DFT results

DFT-LDA run on ZrSiO4 (R-3m) finished: mean atomic volume = 9.2 Å3/atom [measured: ZrSiO4 (I41/amd): volume = 10.95 Å³/atom (diffraction)]
N12-SX run on CuV2O6 (P-1) finished: net spin moment = 0.11 μ_B/atom
DFT-LDA run on C14H12F12I2N2 (P-1), pressure: 2 GPa finished: electron band mass = 1.29 m_e
r2SCAN meta-GGA run on tetragonal AgGaS2 finished: mean atomic volume = 21.5 Å3/atom [measured: volume = 21.15 Å³/atom (diffraction)]
DFT-LDA run on CoNi (Pm-3m) finished: density of states within about 0.2 eV of the Fermi energy = 1.902 states/eV per atom, mean carrier speed at the Fermi energy = 1.944 10⁵ m/s, spin polarization around the Fermi energy = -83.32 %, largest atomic spin magnetic moment = 1.649 μB [measured: CoNi (alloy, Fm-3m): ordered moment = 1.8 μB (for Co, neutron diffuse scattering)]
HSE06 hybrid DFT run on NbTaCo3Ir (R3m) finished: theoretical E_gap = 0.00 eV
optPBE-vdW run on Bi4Se3 (C2/m) finished: theoretical E_gap = 0.00 eV
HSE06 hybrid DFT run on Cu2ZnSiTe4 (Ama2) (remark: doubtful: it includes the strain energy of another functional's geometry) finished: ΔE relative to the I-42m configuration = 4.782 meV per atom
r2SCAN meta-GGA run on θ-Al2Cu, +2.4% (100) biaxial strain finished: density of states within about 0.2 eV of the Fermi energy = 0.327 states/eV per atom, energy relative to the unstrained structure = 9.553 meV per atom, mean in-plane stress (negative in compression) = 4.159 GPa
MACE-MPA-0 (machine-learned potential) run on KNdO2 (R-3m), +1% biaxial strain in the (10-10) plane finished: energy relative to the unstrained structure = 1.641 meV per atom, mean in-plane stress (negative in compression) = 1.408 GPa
HSE06 hybrid DFT run on Ga2SbAs (Imm2) (remark: doubtful: a label or description may not fit the structure that was computed) finished: theoretical E_gap = 0.18 eV [measured: GaAs0.5Sb0.5 (alloy, F-43m): band gap = 0.81 eV]
MACE-MPA-0 (machine-learned potential) run on FeRh3 (P63/mmc) (remark: not the ground state) finished: mean atomic volume = 13.8 Å3/atom